| formula | symmetry | system | observed | functional | mean atomic volume [A^3/atom] |
|---|---|---|---|---|---|
| A15 V3Ge | Pm-3n | +1% uniaxial strain along [111] | unstrained V3Ge (Pm-3n): volume 13.61 Å³/atom (diffraction) | GGA-PBEsol | 13.2 |
| Ga$_{2}$AlInAsBi$_{3}$ | Cm, monoclinic | +2% [010] uniaxial strain | - | PET-OMat-S (machine-learned potential) | 32.8 |